| Formula | Space group | System | Method | Mean atomic volume [A^3/atom] | measured |
|---|---|---|---|---|---|
| AgMoO3 | F-43m, #216 | - | r2SCAN | 13.9 | - |
| BaB2O4 | I422, #97 | - | r2SCAN | 16.2 | BaB2O4 (R3c): volume 13.92 Å³/atom (323 K, diffraction) |
| Sr3Ca4O5(O2)2 | I4/mmm | - | r2SCAN | 14.4 | - |
| AlV(P2O7)2 | P21/c, #14 | - | r2SCAN+rVV10 | 11.6 | - |
| C49 HfSi2 | - | - | r2SCAN | 16.2 | volume 16.23 Å³/atom (diffraction) |
| Sn5Se9 | R-3m | - | r2SCAN+rVV10 | 27.3 | - |
| MgCdS2 | R32 | - | r2SCAN | 29.5 | - |
| KNb7Bi2 | P4/nmm, #129 | - | r2SCAN+rVV10 | 25.5 | - |
| SrSc3HfInCON | Cmcm, #63 | - | r2SCAN | 17.6 | - |
| PtSbTe | P213, #198 | - | r2SCAN | 24.0 | - |
| Er5Pd2Cu2 | I4/mmm, #139 | - | r2SCAN | 21.4 | - |
| Mn2Be6Si | P-3m1, #164 | - | r2SCAN | 8.9 | - |
| Ti16Cu11P16S8 | P-3m1, #164 | - | r2SCAN | 15.4 | - |
| MgHf12InGe4C6 | P-6, #174 | - | r2SCAN | 16.4 | - |
| RbTmZrSe4 | P-1, #2 | - | r2SCAN+rVV10 | 31.6 | - |
| LiCo2Ni2 | I4/mmm | - | r2SCAN | 11.1 | - |
| Mg2PtGa3 | P63/mmc | no spin | r2SCAN | 16.6 | - |
| CuAlTe2 | Pmc21, #26 | - | HSE06 | 27.7 | - |
| Ga2(CN2)3 | R-3c, #167 | - | r2SCAN | 11.4 | - |
| NaNi9Al10 | P3m1 | no spin | r2SCAN | 13.3 | - |
| Ba3Nb4O12 | Im-3m | - | r2SCAN | 14.0 | - |
| TaO2I | Cmcm, #63 | - | r2SCAN | 19.7 | - |
| NbTe2I2 | C2/m, #12 | - | optB86b-vdW | 32.5 | - |
| Ca4PbS5 | I4/m, #87 | - | r2SCAN+rVV10 | 23.6 | - |